Compound; Symmetry; System; Method; Remark; Result; observed
RuNi3Ge2Si2; Pm; -; MACE-MPA-0 (machine-learned potential); -; E_f -0.42 eV/atom; -
beta-Fe₂PO₅; I4₁/amd; at 10 GPa; r²SCAN; -; magnetic moment 0.00 Bohr magnetons per atom; -
Hf2 Mo1 Si4 Ti1; Pmmm; at 8 GPa; r²SCAN; -; density of states within about 0.2 eV of the Fermi energy 0.530 states/eV per atom; -
face-centered cubic silver; -; at 6 GPa; GGA-PBE; -; "density of states within about 0.2 eV of the Fermi energy 0.264 states/eV per atom; Fermi-surface average of vF 14.21 10⁵ m/s"; -
ZnGeN₂ (zinc germanium nitride); P6̄m2; -; PBE+D3(BJ); -; E_f 0.68 eV/atom; -
N4 W1 Zr3; P6̄m2; -; r²SCAN; -; density of states within about 0.2 eV of the Fermi energy 0.350 states/eV per atom; -
Na4TeO5; P-1; -3.6% biaxial strain in the (100) plane, other dimensions held; GGA-PBE; -; effective mass of electrons 0.45 m0; -
Ge3 Ni2 Pt2 Si1; Pm; -; PET-OMat-S (machine-learned potential); -; lowest q = 0 optical phonon frequency ν_opt (minus sign if imaginary) 77.55 cm^-1; -
Cr1 P1 S3; C2/m; -; r²SCAN; doubtful: it includes the strain energy of another functional's geometry; E_f -0.53 eV/atom; -
Hf1 Li8 O6; R3̄; +2% biaxial strain in the (0001) plane; GLLB-SC; -; effective mass of electrons 0.67 m0; -
SnGeSi2O8; Pm; -1.5% biaxial strain in the (100) plane; GGA-PBEsol; -; "strain energy per atom 5.917 meV atom⁻¹; mean in-plane stress σ∥ (positive = tensile) -6.400 GPa"; -
Hf2 Mg1 O5; Cmcm; at 5 GPa; GGA-PBEsol; doubtful; effective mass of electrons 0.50 m0; -
CoNi2Si6; Immm; -; optB86b-vdW; -; density of states within about 0.2 eV of the Fermi energy 0.151 states/eV per atom; -
B1 In5 P6; Cm; -; GFN1-xTB (tight binding); -; lowest q = 0 optical phonon frequency ν_opt (minus sign if imaginary) 48.64 cm^-1; -
1T-platinum diselenide; P3̄m1; +2.4% biaxial strain in the (0001) plane; PBE+D3(BJ); -; atomic volume 20.1 A^3/atom; unstrained PtSe2 (P-3m1): volume 20.18 Å³/atom (diffraction)
HfReS2Se2; P-6m2; on the lattice of MoReS2Se2; GGA-PBE; -; "density of states within about 0.2 eV of the Fermi energy 0.701 states/eV per atom; spin polarisation near the Fermi level 7.16 %; maximum spin magnetic moment on a single atom 0.201 μB"; -
In4 P1 Sb3; Pmm2; -; r²SCAN; -; K0 48 GPa; -
Bi1 Cl2 Cu1 O1; Cmcm; -; MACE-MPA-0+D3(BJ) (machine-learned potential); -; atomic volume 18.4 A^3/atom; -
Rh1 Ru4; R3̄m; -; GGA-PBEsol; -; E_f 0.08 eV/atom; -
YScGaN3; Imm2; +3% biaxial strain in the (001) plane, other dimensions held; GGA-PBE; -; calculated smallest direct gap 1.593 eV; -
Hf1 O6 Pb1 Sr2; Fm3̄m; -; revPBE; -; directionally averaged hole effective mass (harmonic mean) 1.311 m0; -
Ga3PAs2; Cm; +1% uniaxial strain along [010]; GGA-PBE; -; atomic volume 22.8 A^3/atom; -
Co1 Cu2; Fm3̄m; -; r²SCAN; -; atomic volume 14.1 A^3/atom; -
Rb2SeCl3I3; R3m; at 2 GPa; GGA-PBEsol; -; atomic volume 31.0 A^3/atom; -
NbV3O8; Cmmm; +2.25% shear strain between [001] and [100]; SCAN; -; magnetic moment 0.33 Bohr magnetons per atom; -
Al2 As3 Ga2 Sb1; R3m; -; GGA-PBEsol; -; atomic volume 24.3 A^3/atom; -
tetragonal barium titanate; P4mm; -; GGA-PBEsol; doubtful; maximum distance from Ti to its first-shell neighbors 2.186 Å; -
CdZnS2; P3m1; -4.5% biaxial strain in the (0001) plane, other dimensions held; HSEsol; -; calculated smallest direct gap 2.239 eV; -
chalcopyrite silver aluminum selenide; -; on the lattice of AgGaSe2; GGA-PBE; -; lowest q = 0 optical phonon frequency ν_opt (minus sign if imaginary) 30.70 cm^-1; -
Al1 In1 N4 Sc2; P3m1; -; PET-OMAD-S (machine-learned potential); -; C44 53.78 GPa; -
Se1 Te1 Zn2; Pmc2₁; -; MACE-MPA-0 (machine-learned potential); -; atomic volume 26.7 A^3/atom; -
C4 Cr3 V1; Pmmm; -; GGA-PBE; -; atomic volume 8.6 A^3/atom; -